DFT results

compound & space group & case & method & remark & result & expt. \\
\hline
hexagonal LaCu$_{2}$Ga$_{3}$ & P6/mmm, #191 & -1.6% biaxial strain in the (10-10) plane & PET-OMat-S (machine-learned potential) & without LO-TO splitting & highest Γ-point phonon frequency 241 cm⁻¹ & - \\
rhombohedral Al$_{2}$B$_{3}$P$_{4}$As & R3m, #160 & - & TASK & - & m$_{e}$* 0.38 m₀ & - \\
trigonal Zr$_{2}$Nb$_{2}$CN & P3m1, #156 & - & GGA-PBEsol & - & frequency of the lowest Γ-point optical mode (negative values denote imaginary frequencies) 56.35 cm⁻¹ & - \\
rhombohedral In$_{7}$P$_{5}$Sb$_{2}$ & R3m, #160 & - & MS0 & - & calculated bandgap energy 0.0 eV & - \\
tetragonal gadolinium orthoniobate (GdNbO$_{4}$) & I4$_{1}$/amd, #141 & - & LDA+U & - & magnetic moment 1.2 μ_B/atom & - \\
monoclinic In$_{2}$Ga$_{2}$Te$_{5}$S & Cm, #8 & - & PBEsol+D3(BJ) & doubtful: the gap is so narrow that the bands may be inverted & m$_{e}$* 0.13 m₀ & - \\
perovskite lanthanum lutetium oxide & - & -1% uniaxial strain along [100] & r²SCAN & - & a 5.949 Å; lattice parameter b 8.398 Å; unit cell dimension c 5.837 Å; crystal density 8.243 g/cm3; average nearest-neighbor distance ⟨d$_{NN}$⟩ 2.237 Å; shortest bond length from O to its first coordination sphere 2.193 Å & - \\
trigonal TaMoSi$_{4}$C$_{6}$ & P3m1, #156 & - & TM & - & E$_{form}$ 0.0 eV per atom & - \\
cubic Pt$_{3}$Rh & Pm$\bar{3}$m, #221 & at 4 GPa & SCAN & - & N(E) within ~0.2 eV of E$_{F}$ 1.617 states/eV per atom; mean magnitude of the group velocity on the Fermi surface 3.529 10⁵ m/s & - \\
CsCl-type iron monoaluminide & - & - & HSEsol & - & N(E) within ~0.2 eV of E$_{F}$ 0.755 states/eV per atom; degree of spin polarisation around E$_{F}$ -84.43 %; maximum atom-resolved spin moment 1.020 Bohr magnetons & ordered moment = 0 μB (for Fe) \\
orthorhombic ZnCdCu$_{4}$O$_{6}$ & Pmm2, #25 & - & HSE & - & E$_{form}$ -0.6 eV per atom & - \\
AlScN2 & C2/m & +3% biaxial strain in the (100) plane & WC & - & calculated bandgap energy 0.7 eV & - \\
rhombohedral Ir$_{3}$RhP$_{4}$S$_{4}$ & R3, #146 & - & MACE-MPA-0 (machine-learned potential) & - & isotropic aggregate V$_{S}$ 3.663 km/s; Θ$_{D}$ (elastic) 484.1 K & - \\
hexagonal YbHgSn & P6$_{3}$mc, #186 & +2% biaxial strain in the (0001) plane, other dimensions held & MACE-MPA-0 (machine-learned potential) & - & E$_{strain}$ 9.125 meV per atom; average in-plane stress (tensile positive) 2.629 GPa & - \\
cubic Mn$_{3}$Cu & Pm$\bar{3}$m, #221 & on the lattice of Mn3Pt & HISS & - & N(E) within ~0.2 eV of E$_{F}$ 0.187 states/eV per atom; degree of spin polarisation around E$_{F}$ 12.87 %; maximum atom-resolved spin moment 4.005 Bohr magnetons & - \\
KCdSbBr3Cl3 & P1 & - & LDA & doubtful: it relaxed to a cell whose proportions differ from the given one's by over 8% & mean atomic volume 29 Å³ per atom & - \\